{"compound": "GaAl4As5", "space_group": "Imm2", "method": "DFT (r2SCAN)", "volume [Å³/atom]": 23}
{"compound": "CdI2-type silicon disulfide", "system": "+3% biaxial strain parallel to (0001)", "method": "BEEF-vdW", "remark": "without LO-TO splitting", "highest zone-center phonon [cm-1]": 530, "expt.": "unstrained SiS2 (bulk chain structure of edge-sharing tetrahedra, Ibam): highest zone-centre phonon 630 cm⁻¹ (Raman)"}
{"compound": "ZnCdCaS3", "space_group": "Cm", "method": "r2SCAN+D3(BJ)-ATM", "theoretical band gap [eV]": 2.6}
{"compound": "Sc4O4I3Br", "space_group": "Cm", "method": "r2SCAN+D3(BJ)", "mean distance from I to its 2 nearest neighbours [Å]": 3.114, "mean distance from Br to its 2 nearest neighbours [Å]": 2.686}